Computed values

We ran DFT-PBEsol on Ga-I (-0.5% (100) biaxial strain) and found that its b is 7.594 Å and its lattice constant c is 4.454 Å. Measurements on Ga (Cmce) find a = 4.521, b = 7.662, c = 4.527 Å (293 K, on the paper's own axes). When InGa3O6 (Cm) is calculated with DFT-PBEsol, the b is 3.174 Å, the ρ_calc is 5.992 g/cm³, the avg. NN distance rNN is 1.880 Å and the lattice parameter β (conventional cell) is 108.6 deg. We ran r²SCAN+rVV10 on AuS2 (Fmmm, no. 69) (remark: doubtful: two programs disagree under rev-vdW-DF2) and found that its b is 6.855 Å. When lepidocrocite (HFeO2) (Cmcm) is calculated with DFT-r2SCAN (remark: not the ground state; doubtful: the cell's symmetry or starting geometry may have kept it from a lower structure), the b is 11.78 Å, the ρ_calc is 4.211 g/cm³ and the avg. NN distance rNN is 1.599 Å. Measurements on it find a = 3.06, b = 12.51, c = 3.87 Å (diffraction, on the paper's own axes) and a density of 3950 kg/m³, or 3.95 g/cm³ (lepidocrocite, γ). We ran DFT-PBEsol on CuInF4 (C2/m, no. 12) (-2.4% (001) biaxial strain) (remark: doubtful) and found that its b is 7.149 Å. When ordered Na0.5Li0.5C (Imm2, no. 44) (+1% (010) biaxial strain) is calculated with DFT-PBE, the b is 5.073 Å, the lattice constant c is 6.034 Å, the ρ_calc is 1.434 g/cm³, the avg. NN distance rNN is 1.824 Å and the strain perpendicular to the (010) plane is -0.469 %. We ran DFT-PBEsol on KCrAs2O7 (C2, no. 5) (-3% (001) biaxial strain) and found that its b is 8.129 Å. When CuSn4 (Ccce, no. 68) (-3% (010) biaxial strain) is calculated with DFT-PBEsol (remark: doubtful: the k-mesh, or the interpolation on it, may be too coarse), the b is 12.10 Å, the ρ_calc is 7.954 g/cm³, the avg. NN distance rNN is 2.728 Å, the minimum first-shell distance around Cu is 2.728 Å, the longest center-to-vertex distance in the Cu coordination polyhedron is 2.735 Å and the strain perpendicular to the (010) plane is 2.378 %. When Os2B3C (Pmn2_1, no. 31) is calculated with DFT-PBE (remark: doubtful), the b is 8.336 Å. When SnO (Pmn2_1, no. 31) (uniaxially strained by -0.5% along [001]) is calculated with PBE+D3(BJ) (remark: doubtful), the b is 5.730 Å, the lattice constant c is 3.848 Å and the longest center-to-vertex distance in the O coordination polyhedron is 2.170 Å. We ran DFT-PBEsol on CuCdGa4Bi4 (C222, no. 21) (external pressure of 4.5 GPa) and found that its b is 11.84 Å, its ρ_calc is 9.389 g/cm³ and its avg. NN distance rNN is 2.707 Å. When orthorhombic NaOH is calculated with DFT-PBE (remark: doubtful), the b is 11.47 Å, the avg. NN distance rNN is 1.426 Å, the minimum first-shell distance around H is 0.973 Å and the longest center-to-vertex distance in the H coordination polyhedron is 0.973 Å. When it is measured, b = 11.378 Å (294 K, X-ray diffraction, on the paper's own axes). When AuTlH4 (Cmmm, no. 65) is calculated with rev-vdW-DF2 (remark: doubtful), the b is 7.196 Å. When ordered K0.5Na0.5HS (Pm, no. 6) (-1.5% (001) biaxial strain) is calculated with DFT-PBE, the b is 4.875 Å, the lattice constant c is 6.372 Å, the ρ_calc is 1.672 g/cm³, the avg. NN distance rNN is 1.860 Å, the minimum first-shell distance around H is 1.355 Å and the longest center-to-vertex distance in the H coordination polyhedron is 1.356 Å. When an atomically thin sheet of AuCl is calculated with DFT-PBE (remark: doubtful), the b is 6.206 Å, the avg. NN distance rNN is 2.365 Å, the thickness t measured between outermost atomic centres is 3.599 Å, the minimum first-shell distance around Cl is 2.365 Å and the longest center-to-vertex distance in the Cl coordination polyhedron is 2.365 Å. We ran DFT-PBE on an atomically thin sheet of GeS (remark: doubtful) and found that its b is 4.466 Å. We ran DFT-PBE on CuBiF4 (Cmmm) and found that its b is 7.337 Å and its ρ_calc is 5.965 g/cm³. When an atomically thin sheet of CuCl2 (uniaxially strained in-plane by -3%, normal to a shortest lattice vector) is calculated with DFT-PBE, the b is 7.445 Å, the avg. NN distance rNN is 2.279 Å, the thickness t measured between outermost atomic centres is 2.778 Å, the minimum first-shell distance around Cu is 2.279 Å, the longest center-to-vertex distance in the Cu coordination polyhedron is 2.279 Å and the lateral strain ε_lat (in-plane) is 0.110 %. We ran DFT-PBEsol on K2BiSbF12 (Cmmm) (+1.5% uniaxial strain along [100]) (remark: doubtful) and found that its b is 7.585 Å and its minimum first-shell distance around K is 2.604 Å. We ran rev-vdW-DF2 on GaN (Fmm2, no. 42) (remark: doubtful) and found that its b is 6.144 Å.